| formula | space group | experiment | theory | volume [Å³ per atom] |
|---|---|---|---|---|
| ScMoC$_2$ | R$\bar{3}$m, #166 | - | DFT (r2SCAN) | 11.1 |
| Ag(NH$_3$)$_2$F·2NH$_3$ | Pnna, #52 | - | r2SCAN+rVV10 | 8.3 |
| Ba$_2$TiSe$_3$S | Immm, #71 | - | r2SCAN+rVV10 | 27.6 |
| Ca$_3$ScAl$_8$ | R3m, #160 | - | DFT (r2SCAN) | 20.3 |
| Sr2GaSbTe5 | Cmc21 | - | r2SCAN+rVV10 | 32.8 |
| InMo$_4$Se$_8$ | F$\bar{4}$3m, #216 | - | DFT (r2SCAN) | 21.6 |
| LaTiTaO$_6$ | C2, #5 | - | DFT (r2SCAN) | 13.2 |
| BaYGa$_3$O$_7$ | Cmm2, #35 | - | DFT (r2SCAN) | 14.4 |
| Ba$_2$LaTeO$_6$ | C2/m, #12 | - | DFT (r2SCAN) | 16.7 |
| Er$_3$Ni$_{13}$B$_2$ | P6/mmm, #191 | - | DFT (r2SCAN) | 12.3 |
| NiBiSb | Pmn2$_1$, #31 | - | DFT (r2SCAN) | 22.5 |
| MgZr$_4$Co$_5$ | P4/mmm, #123 | - | DFT (r2SCAN) | 16.1 |
| Ta6V3Co3C2 | Imm2 | - | DFT (r2SCAN) | 13.5 |
| Pd$_2$VTe$_6$ | C2/m, #12 | - | r2SCAN+rVV10 | 25.5 |
| CsAgSnBr$_6$ | P312, #149 | - | r2SCAN+rVV10 | 38.5 |
| LiCa$_2$IrO$_6$ | P2$_1$/c, #14 | - | DFT (r2SCAN) | 11.4 |
| CsMn$_3$O$_6$ | C2, #5 | - | r2SCAN+U | 15.6 |
| Tl$_3$BSeS$_2$ | P2$_1$/m, #11 | - | r2SCAN+rVV10 | 25.4 |
| Zr$_5$SnSb$_3$ | P6$_3$/mcm, #193 | - | DFT (r2SCAN) | 22.1 |
| Cu$_3$Au$_4$ | C2/m, #12 | - | DFT (r2SCAN) | 15.4 |
| monoclinic Tl2HfSnTe4 | P2/m | - | r2SCAN+rVV10 | 32.5 |
| Pd$_{15}$Zn$_4$Bi | P4/mmm, #123 | - | DFT (r2SCAN) | 15.1 |
| CuAuF$_5$ | P$\bar{1}$, #2 | volume = 13.74 Å³/atom (diffraction) | DFT (r2SCAN) | 13.7 |
| CuScSe$_2$ | C2/m, #12 | - | DFT (r2SCAN) | 21.0 |
| Mg$_2$Ni$_3$Ge$_2$ | R3m, #160 | - | DFT (r2SCAN) | 13.9 |
| MnFeAl$_2$ | I4/mmm, #139 | - | DFT (r2SCAN) | 13.4 |
| matlockite-type PmOCl | - | - | DFT (r2SCAN) | 18.2 |
| C10H14Cl2F5N3Ti | C2/c | - | r2SCAN+rVV10 | 10.4 |
| Ag$_5$AuZn$_2$ | Pbam, #55 | - | DFT (r2SCAN) | 16.5 |
| Sr$_3$Co$_2$O$_6$ | C2/c, #15 | - | r2SCAN+U | 12.6 |
| orthorhombic UI3Br | Cmcm | - | r2SCAN+rVV10 | 43.4 |
| SrNi$_4$Ga$_8$ | I4/mmm, #139 | - | DFT (r2SCAN) | 14.6 |